DFT results

Crystal & Space group & System & Theory & Remark & Result & experimental value \\
\hline
Ir3Te5Se & Cm & - & DFT (PBE) & - & ΔHf -0.30 eV per atom & - \\
α-Cr₂O₃ & - & under biaxial strain of +2% in the (10-10) plane, other dimensions fixed & DFT (r2SCAN) & doubtful & reciprocal of the direction-averaged inverse hole effective mass 2.990 m_0 & - \\
InGa2As2Sb & Imm2 & -1% biaxial strain in the (001) plane & DFT (PBEsol) & without LO-TO splitting & ω_max(Γ) 259 1/cm & - \\
SrTiO₃ & #6 & with the lattice vectors of BaTiO₃ & HSEsol & - & calculated smallest direct gap 4.034 eV & unstrained SrTiO3 (Pm-3m): smallest direct gap = 3.85 eV (spectroscopic ellipsometry at room temperature) \\
Nb & Im-3m & - & DFT (r2SCAN) & - & cell volume per atom 18.3 Å³/atom & volume = 18.56 Å³/atom (diffraction) \\
ordered Ge₀.₂Si₀.₈C & #156 & - & DFT (r2SCAN) & - & me* 0.37 m_0 & - \\
Ga3Al3As2PSb3 & P31m & P31m order with 33% unlike pairs & DFT-LDA & doubtful: it includes the strain energy of another functional's geometry & energy relative to the P31m ordering with 67% unlike pairs 1.911 meV per atom & - \\
Sn2S3Se & Cm & Cm order with 42% unlike pairs & r²SCAN+rVV10 & - & ΔHf -0.56 eV per atom & - \\